Cs<sub>2</sub>CdPbBr<sub>3</sub>Cl<sub>3</sub> in R3m, rhombohedral, (1+1) SL | DFT (PBEsol) | formation energy per atom -1.5 eV atom⁻¹
rhombohedral ordered In0.25Ga0.25Al0.5P in R3m, rhombohedral, superlattice, 2/2 stacking | DFT (PBEsol) | crystal density 3.493 g/cc | average nearest-neighbor distance 2.379 Å | lattice parameter a 3.932 Å | unit-cell edge length c 77.21 Å | average nearest-neighbor distance around In (CN = 4) 2.493 Å | average nearest-neighbor distance around Ga (CN = 4) 2.386 Å
Ag in C2/m, monoclinic | DFT (PBE) | lattice parameter a 4.117 Å | b lattice parameter 4.174 Å | unit-cell edge length c 2.909 Å | crystal density 10.05 g/cc | average nearest-neighbor distance 2.909 Å | conventional unit cell angle β 134.5 degrees; vs experimental value: Ag (Fm-3m): density 10.49 g/cm³ (at STP)
TaNbCN in Pmm2, orthorhombic, (1+1) SL | r2SCAN meta-GGA | average nearest-neighbor distance around C (CN = 6) 2.236 Å
Ba<sub>2</sub>Ag<sub>2</sub>BiAs in P-3m1, trigonal, (2+2) SL | DFT (PBEsol) | volume 29 Å³/atom
NiClBr, atomically thin sheet, double layer, interlayer rotation 180°, Cl–Cl eclipsed across the interface | PBEsol+U | total magnetic moment per atom 0.7 μ_B/atom
LaLuY<sub>2</sub>O<sub>6</sub> in P3m1, trigonal, (2+2) SL | DFT (PBEsol) | computed E<sub>gap</sub> 3.4 eV
ZnSiO<sub>3</sub> in C2/m, monoclinic | rigid-ion Morse (force field) (remark: doubtful: it relaxed to a cell whose proportions differ from the given one's by over 8%) | volume 11 Å³/atom; vs experimental value: ZnSiO3 (C2/c): volume 11.05 Å³/atom (diffraction)
PdPtGeSi in Pmc2<sub>1</sub>, orthorhombic, (1+1) SL | revPBE | near-Fermi-level density of states (DOS, window half-width ≈ 0.4 eV) 0.258 states/eV per atom
MgCdZn<sub>2</sub>O<sub>4</sub> in Pm, monoclinic, (2+2) SL | DFT (PBE) | computed E<sub>gap</sub> 0.6 eV
SiGeN<sub>2</sub>O in Cm, monoclinic, (1+1) SL | RPBE (remark: doubtful) | hole effective mass (harmonic mean over directions) 2.646 m_0
Si<sub>3</sub>H, atomically thin sheet, double layer, interlayer rotation 180°, H–H eclipsed across the interface | rev-vdW-DF2 | VBM depth below vacuum 4.8 eV